First-principles data

a GaIn₂P₂As(0 1 0) slab in No. 44 (d_slab = 18.3 Å) was studied in DFT-LDA, where its ionization energy equals 5.13 eV.
a B1 ScN(1 1 0) slab (d_slab = 16.0 Å) was studied in r²SCAN+rVV10, where its ionization energy equals 3.53 eV.
a zinc-blende SnC(1 1 0) slab (film thickness: 8.9 Å, termination: H) was studied in WC, where its ionization energy equals 4.45 eV.
Within rSCAN, a cubic Li₂S(1 1 0) slab (d_slab = 6.0 Å) is found to have an ionization energy of 5.60 eV.
The (10-10) surface of wurtzite GaN in P63mc (5.5 Å film) was studied in DFT (PBE), where its ionization energy equals 5.72 eV. When GaN (P63mc) is measured, the ionisation energy is 7.5 eV (p-type; sum of electron affinity and band gap).
Within DFT (PBEsol), a sheet of Al4Ga2TeSe5 (remark: doubtful) is found to have an ionization energy of 5.98 eV.
Within AM05, an ordered Sc₀.₄In₀.₄Al₀.₂N(0 1 0) slab in No. 44 (d_slab = 4.6 Å) is found to have an ionization energy of 4.09 eV.
Within r²SCAN+D3(BJ), the (11-20) surface of Al3PAs2 in P3m1 (4.0 Å film) is found to have an ionization energy of 6.07 eV.
The (11-20) surface of wurtzite InN in P63mc (3.5 Å film) was studied in DFT (PBEsol), where its ionization energy equals 5.54 eV.
Within r2SCAN meta-GGA, a zircon-type LuPO₄(1 1 0) slab in No. 141 (d_slab = 9.6 Å) is found to have an ionization energy of 7.83 eV.
a 2H-ZnSe(101̄0) slab (d_slab = 7.0 Å) was studied in DFT (PBE), where its ionization energy equals 5.72 eV. In experiments on ZnSe (F-43m), the ionisation energy is 6.7 eV (sum of band gap and electron affinity).
Within HSE03, a sheet of 3R-WS2 in R3m (4 layers) (remark: doubtful) is found to have an ionization energy of 5.21 eV. When WS2 (R3m) is measured, the ionisation energy is 5.74 eV (film, 1 layer).
Within HSE06 hybrid DFT, the (010) surface of SnGeSi4 in Cm (6.0 Å film, hydrogen-capped) is found to have an ionization energy of 5.23 eV.
Within rev-vdW-DF2, a free-standing 2D crystal of BN in No. 187 (3-layer-thick film) is found to have an ionization energy of 5.95 eV.
A sheet of InGaSe2 in P63mc (1 layer) was studied in r²SCAN+D4 (remark: doubtful), where its ionization energy equals 6.30 eV.
an ordered Cd₀.₂₅Zn₀.₇₅O(112̄0) slab in No. 156 (d_slab = 8.2 Å) was studied in r2SCAN meta-GGA, where its ionization energy equals 6.06 eV.